Calculated properties

Al₃ScC₃ [P6₃/mmc, no. 194] by DFT-r2SCAN => V/N 12 Å^3/atom [measured: volume = 11.68 Å³/atom (diffraction)]
AuAg2In [Fm-3m], at 12 GPa by DFT-PBE => V/N 17 Å^3/atom
In₃P₂As [I4̄m2, no. 119], +1.6% isotropic strain within the (100) plane by GFN1-xTB (tight binding) => V/N 28 Å^3/atom
GaAlCu₂O₄ [P3̄m1, no. 164], -1% isotropic strain within the (0001) plane by DFT-PBE => V/N 11 Å^3/atom
GaTiLa₂O₆ [P4/mmm, no. 123] by MACE-MPA-0 (machine-learned potential) => V/N 12 Å^3/atom
TaBaO₃ [Pm3̄m, no. 221] by MACE-MPA-0 (machine-learned potential) => V/N 14 Å^3/atom
Pt₃PdSe₃Te [Pm, no. 6] by MACE-MPA-0 (machine-learned potential) => V/N 23 Å^3/atom
cubic double perovskite BiYBa₂O₆ by PET-OMAD-S (machine-learned potential) => V/N 16 Å^3/atom [measured: volume = 15.73 Å³/atom (diffraction)]